First-principles data

## AgAlMo3Nb3 (Pmm2, No. 25)
HSE06 results
D(E) averaged from about 0.2 eV below to about 0.2 eV above EF: 0.823 states/eV per atom

## Sr2Cr2OSe2F2 (I4/mmm), at 12 GPa
r2SCAN-L results
D(E) averaged from about 0.2 eV below to about 0.2 eV above EF: 0.283 states/eV per atom
spin polarization near EF: 70.19 %
maximum spin magnetic moment on a single atom: 3.515 Bohr magnetons

## Ru3V (Pm-3m, No. 221)
SCAN results
D(E) averaged from about 0.2 eV below to about 0.2 eV above EF: 1.083 states/eV per atom
average Fermi velocity: 4.642 10⁵ m/s

## Au2Sc3Zn (P4/mmm, No. 123)
HSE06 results
D(E) averaged from about 0.2 eV below to about 0.2 eV above EF: 0.474 states/eV per atom
isotropic shear modulus μ (Hill approximation): 41.90 GPa
Young's modulus (Voigt–Reuss–Hill average): 109.4 GPa
elastic stiffness constant C11: 136.4 GPa
elastic stiffness constant C12: 82.71 GPa
elastic stiffness constant C13: 78.86 GPa

## Pd4S (P-421c), +3.6% uniaxial strain along [100]
AM05 results
D(E) averaged from about 0.2 eV below to about 0.2 eV above EF: 0.560 states/eV per atom

## Ga2In2Y (I4/mmm, No. 139)
HSE06 results
D(E) averaged from about 0.2 eV below to about 0.2 eV above EF: 0.345 states/eV per atom

## V3CuN (Pm-3m), on the lattice of Co3CuN
SOGGA11 results
D(E) averaged from about 0.2 eV below to about 0.2 eV above EF: 0.934 states/eV per atom

## NiTa (P4/nmm, No. 129), in the TaPd lattice
r²SCAN results
D(E) averaged from about 0.2 eV below to about 0.2 eV above EF: 0.556 states/eV per atom
average Fermi velocity: 4.172 10⁵ m/s
unscreened plasma energy averaged over polarisation directions: 4.350 eV
Drude plasma frequency for light polarized in the basal plane: 4.798 eV
unscreened plasma frequency along c: 3.276 eV
direction-averaged ρλ: 11.87 10⁻¹⁶ Ω m²

## AlCuIr2 (P4mm, No. 99)
HSE06 results
D(E) averaged from about 0.2 eV below to about 0.2 eV above EF: 0.483 states/eV per atom
average Fermi velocity: 4.803 10⁵ m/s

## GeO4Rh (Cmmm, No. 65), uniaxially strained by +1% along [010]
r²SCAN results
D(E) averaged from about 0.2 eV below to about 0.2 eV above EF: 0.492 states/eV per atom
energy relative to the unstrained structure: 1.710 meV per atom
σ (uniaxial, tension positive): 5.242 GPa

## Ti5NbC3 (P31m)
LDA results
D(E) averaged from about 0.2 eV below to about 0.2 eV above EF: 0.899 states/eV per atom

## GeMoSi (P-62m, No. 189)
optB88-vdW results
D(E) averaged from about 0.2 eV below to about 0.2 eV above EF: 0.668 states/eV per atom

## Ba2CuSi (R3m, No. 160)
HSE06 results
D(E) averaged from about 0.2 eV below to about 0.2 eV above EF: 0.469 states/eV per atom
average Fermi velocity: 3.785 10⁵ m/s

## N2S6V (R3, No. 146), +2.25% biaxial (0001) strain at constant perpendicular cell length
rVV10 results
D(E) averaged from about 0.2 eV below to about 0.2 eV above EF: 0.417 states/eV per atom
energy relative to the unstrained structure: 7.480 meV per atom
avg. in-plane stress (+ = tension): 2.913 GPa

## CuNbRhRu (Pmmm, No. 47)
GGA-PBEsol results
D(E) averaged from about 0.2 eV below to about 0.2 eV above EF: 0.919 states/eV per atom
average Fermi velocity: 2.808 10⁵ m/s
isotropic shear modulus μ (Hill approximation): 105.8 GPa
Young's modulus (Voigt–Reuss–Hill average): 278.3 GPa
unscreened plasma energy averaged over polarisation directions: 4.502 eV
direction-averaged ρλ: 9.026 10⁻¹⁶ Ω m²

## HfAg2 (P6/mmm), on the lattice of HfCu2
HSE06 results
D(E) averaged from about 0.2 eV below to about 0.2 eV above EF: 0.393 states/eV per atom
average Fermi velocity: 5.966 10⁵ m/s

## MnAu2 (I4/mmm)
TPSS results
D(E) averaged from about 0.2 eV below to about 0.2 eV above EF: 0.326 states/eV per atom
average Fermi velocity: 8.068 10⁵ m/s
spin polarization near EF: -6.45 %
maximum spin magnetic moment on a single atom: 3.937 Bohr magnetons
observed: ordered moment 3.5 μB (for Mn)

## WZrC2 (R-3m)
r²SCAN results
D(E) averaged from about 0.2 eV below to about 0.2 eV above EF: 0.272 states/eV per atom
average Fermi velocity: 6.167 10⁵ m/s
unscreened plasma energy averaged over polarisation directions: 5.072 eV
Drude plasma frequency for light polarized in the basal plane: 5.284 eV
unscreened plasma frequency along c: 4.618 eV
direction-averaged ρλ: 12.55 10⁻¹⁶ Ω m²

## AlGeW6 (Pm-3, No. 200)
r2SCAN+SOC results
D(E) averaged from about 0.2 eV below to about 0.2 eV above EF: 0.434 states/eV per atom

## Cu2P (Fm-3m, No. 225)
LDA results
D(E) averaged from about 0.2 eV below to about 0.2 eV above EF: 0.367 states/eV per atom
average Fermi velocity: 8.190 10⁵ m/s

## Cu4Si (Im-3m, No. 229)
AM05 results
D(E) averaged from about 0.2 eV below to about 0.2 eV above EF: 0.240 states/eV per atom

## CrFeTi2 (Fm-3m, No. 225)
r2SCAN+SOC results
remark: doubtful
D(E) averaged from about 0.2 eV below to about 0.2 eV above EF: 0.854 states/eV per atom
maximum spin magnetic moment on a single atom: 2.303 Bohr magnetons
magnitude of the largest atomic orbital magnetic moment: 0.021 Bohr magnetons

## Hf2S3Se3V (P3m1, No. 156), in the VPt2S3Se3 lattice
GGA-PBEsol results
D(E) averaged from about 0.2 eV below to about 0.2 eV above EF: 0.310 states/eV per atom
spin polarization near EF: 63.65 %
maximum spin magnetic moment on a single atom: 1.587 Bohr magnetons

## In5Ge (Cmmm), on the lattice of In5Sn
r2SCAN+SOC results
D(E) averaged from about 0.2 eV below to about 0.2 eV above EF: 0.471 states/eV per atom

## V2MoCr (Fm-3m), -0.75% uniaxial strain along [110]
LDA results
D(E) averaged from about 0.2 eV below to about 0.2 eV above EF: 0.729 states/eV per atom
average Fermi velocity: 5.780 10⁵ m/s
energy relative to the unstrained structure: 0.380 meV per atom
σ (uniaxial, tension positive): -1.274 GPa

## Al3P5Sb2 (I-4m2, No. 119), under 3 GPa pressure
r²SCAN results
D(E) averaged from about 0.2 eV below to about 0.2 eV above EF: 0.134 states/eV per atom

## FeMn5 (P-62m, No. 189)
LDA results
D(E) averaged from about 0.2 eV below to about 0.2 eV above EF: 1.238 states/eV per atom

## AgAlSc (P-6m2, No. 187)
vdW-DF3-opt1 results
D(E) averaged from about 0.2 eV below to about 0.2 eV above EF: 0.783 states/eV per atom
average Fermi velocity: 4.035 10⁵ m/s

## MgPt2In (I4/mmm), -3% biaxial strain in the (001) plane
HSE06 results
D(E) averaged from about 0.2 eV below to about 0.2 eV above EF: 0.174 states/eV per atom
average Fermi velocity: 14.05 10⁵ m/s
energy relative to the unstrained structure: 20.68 meV per atom
avg. in-plane stress (+ = tension): -7.552 GPa

## AlAsGaN (P222_1, No. 17), +1% (010) biaxial strain
HSE06 results
remark: doubtful: the average over energy may be far from the value at the Fermi level itself, and can even change the other way
D(E) averaged from about 0.2 eV below to about 0.2 eV above EF: 0.052 states/eV per atom

## Mo2O6TiV (R3, No. 146), +3.6% biaxial (0001) strain at constant perpendicular cell length
r2SCAN+D3(BJ)-ATM results
remark: doubtful: the cells may be in different spin or electronic states, so their differences needn't come from the stated change
D(E) averaged from about 0.2 eV below to about 0.2 eV above EF: 0.278 states/eV per atom
spin polarization near EF: 48.10 %
maximum spin magnetic moment on a single atom: 1.596 Bohr magnetons
energy relative to the unstrained structure: 86.11 meV per atom
avg. in-plane stress (+ = tension): 12.60 GPa

## PtTe5 (P2/m)
HSE06 results
D(E) averaged from about 0.2 eV below to about 0.2 eV above EF: 0.112 states/eV per atom
isotropic shear modulus μ (Hill approximation): 25.63 GPa
Young's modulus (Voigt–Reuss–Hill average): 62.83 GPa
VRH Poisson's ratio: 0.225
longitudinal wave speed cL in a polycrystal: 3.049 km s⁻¹
vt (polycrystal): 1.815 km s⁻¹